Computed values

Within PBE, tetragonal Sc3TiAs2 (P4/mmm, #123) is found to have a volume of 18.9 Å³ per atom.

orthorhombic MgTiNb2N4 (Pnnm, #58) was studied in r²SCAN, where its volume equals 10.1 Å³ per atom.

tetragonal TlCN (P4/nmm, #129) was studied in HSE06, where its volume equals 21.4 Å³ per atom.

Within r²SCAN, tetragonal SrYPt4Si4 (P4mm, #99) is found to have a volume of 17.7 Å³ per atom.

rhombohedral NaBiTi2O6 (R3, #146) was studied in PBE, where its volume equals 12.2 Å³ per atom.

Within r2SCANh, orthorhombic AgCuS (Cmcm, #63) is found to have a volume of 18.5 Å³ per atom. Experiment gives it a volume of 18.00 Å³/atom (diffraction).

Within r²SCAN, trigonal Co2Ag15O3 (P-3m1, #164) is found to have a volume of 15.2 Å³ per atom.

Within r2SCAN+rVV10, rhombohedral NaFePdF6 (R3, #146) is found to have a volume of 13.6 Å³ per atom.

rhombohedral LiLa2NiO6 (R-3, #148) was studied in PBEsol, where its volume equals 10.8 Å³ per atom.

triclinic Ca6Sn5Si7O30 (P-1, #2) was studied in r2SCANh, where its volume equals 11.8 Å³ per atom.

Within r2SCAN+rVV10, TmBi2O4Br (P4/mmm) is found to have a volume of 16.8 Å³ per atom. In experiments on it, the volume is 16.95 Å³/atom (diffraction).

Within r²SCAN, LuB2C2 (Pbam) is found to have a volume of 9.9 Å³ per atom. In the lab, LuB2C2 (P4/mbm) shows a volume of 9.76 Å³/atom (diffraction).

As8P8Te4 (P21/c) was studied in r²SCAN, where its volume equals 29.0 Å³ per atom.

Within PBE, trigonal V5Pd (P-3m1, #164) (without spin polarization) is found to have a volume of 13.7 Å³ per atom.

rhombohedral Hf2IrI2 (R-3m, #166) was studied in r2SCAN+rVV10, where its volume equals 26.9 Å³ per atom.

tetragonal CaSiN2 (I-42d, #122) was studied in r2SCANh, where its volume equals 11.9 Å³ per atom. Experiment gives CaSiN2 (Pbca) a volume of 12.11 Å³/atom (150 K, diffraction).

Within r2SCAN+rVV10, hexagonal MgGaSe2Br (P6_3mc, #186) is found to have a volume of 24.7 Å³ per atom.

Within r²SCAN, rhombohedral Ag2BiSbS4 (R-3m, #166) is found to have a volume of 21.8 Å³ per atom.

tetragonal Sr3Ca5Bi4 (P4mm, #99) was studied in r²SCAN, where its volume equals 35.4 Å³ per atom.

Within r²SCAN, tetragonal Ti5Ni4In (P4/m, #83) is found to have a volume of 14.5 Å³ per atom.

rhombohedral RbRuBr6 (R-3m, #166) was studied in r2SCAN+rVV10, where its volume equals 30.8 Å³ per atom.

MnFe2TcO6 (R32) was studied in r2SCAN+U, where its volume equals 10.7 Å³ per atom.

monoclinic ClF3 (C2/m, #12) was studied in r2SCAN+rVV10, where its volume equals 14.0 Å³ per atom. In experiments on ClF3 (P21/c), the volume is 16.09 Å³/atom (diffraction).

orthorhombic LiEuF3 (Pnma, #62) was studied in r2SCAN+rVV10, where its volume equals 11.4 Å³ per atom.

Within r²SCAN, monoclinic MgSiF6 (P2_1/c, #14) is found to have a volume of 11.4 Å³ per atom.

Within r²SCAN, tetragonal Tl2MnSe4 (I-42d, #122) is found to have a volume of 31.7 Å³ per atom.

Within r2SCAN+U, monoclinic La2MnVO6 (P2_1/c, #14) is found to have a volume of 12.5 Å³ per atom.

monoclinic Lu2CoCrO6 (P2_1/c, #14) was studied in r2SCAN+U, where its volume equals 10.3 Å³ per atom.

monoclinic PrCu2O4 (C2/c, #15) was studied in PBE, where its volume equals 12.2 Å³ per atom.

Within PBE, monoclinic RbCrCl3 (C2/c, #15) is found to have a volume of 28.4 Å³ per atom.

cubic Sc2RuAu (Fm-3m, #225) was studied in r²SCAN, where its volume equals 17.7 Å³ per atom.

Cs2GaSbBr6 (Fm-3m) was studied in rev-vdW-DF2, where its volume equals 36.9 Å³ per atom.